Experimentally, CoRhAs (Pnma) has a volume of 12.99 Å³/atom (diffraction). At the r²SCAN level, CoRhAs [P4/nmm] shows a volume of 13.1 Å³ per atom.